First-principles data

crystal & symmetry & theory & mean atomic volume [Å³/atom] & lab value \\
\hline
NaCl-type SeTh & - & r2SCAN+rVV10 & 26.0 & volume 25.19 Å³/atom (diffraction) \\
orthorhombic BLiNi & Cmcm, no. 63 & r2SCAN & 11.2 & - \\